DFT results

1. cubic Nb₃O₃Y (221) [#221]: r²SCAN surface energy 1.06 J/m²
2. monoclinic KNa₃O₄Th [#11]: the learned potential PET-MAD, at its own relaxed structure and not DFT's volume, as a learned potential alone relaxes it 16.07 Å³ per atom, formation energy, as a learned potential alone relaxes it -2.269 eV per atom, energy above rivals, as a learned potential alone relaxes it 99 meV per atom
3. PbTaSe2 [P-6m2], (0001) surface: PBE surface energy 0.26 J/m²
4. orthorhombic AgTe₂Y [#19]: r²SCAN density 6.24 g/cm³, energy above competing phases 13 meV/atom, cohesive energy 3.97 eV/atom [experimental value: AgTe2Y (trigonal, CuScS2 type, P3m1): density 6.6 g/cm³ (X-ray)]
5. tetragonal BaPtSi₃ (103) [#107]: PBE surface energy 0.82 J/m²
6. tetragonal GaTeZr [#129]: r2SCAN+rVV10 energy of formation -0.80 eV per atom
7. Ba5NiCuAu3 [Cmc21]: the learned potential PET-OMATPES, at its own relaxed structure and not DFT's volume in a learned potential, at its own relaxed structure 32.44 Å³ per atom, formation energy in a learned potential, at its own relaxed structures -0.510 eV per atom, energy above rivals in a learned potential, at its own relaxed structures 59 meV per atom
8. Al₄₂Ga₄In₂N₄₈ doped with oxygen: HSE (32% exact exchange) energy over the unstrained binaries 29 meV per cation
9. GaIn3P2As2 on AlGa3As2Sb2 at +0.8% strain, cation first: PBEsol size of the barrier's strain 1.13 %
10. double perovskite Ba₂O₆ScTa: r²SCAN calculated least direct gap 3.63 eV [experimental value: band gap 4.66 eV (powder, diffuse reflectance)]
11. cubic LiPtSnY (100) [#216]: r²SCAN (remark: may be polar) surface energy 1.19 J/m²
12. LiAcTe2 [Fm-3m]: r2SCAN+rVV10 energy of formation -1.44 eV per atom
13. CrB-type nickel monoboride: r2SCAN, for its lowest face surface energy 1.69 J/m², work function 5.28 eV
14. SrPbSe2 [R-3m]: HSE06 calculated least direct gap 2.11 eV
15. rhombohedral Br₁₂Hf₆Si [#148]: r2SCAN+rVV10 calculated band gap 0.24 eV
16. GaN, doped with 10^15.6 cm⁻³ Mg, grown at 750 °C with anion share 1: r2SCAN Fermi level at 300 K 0.268 eV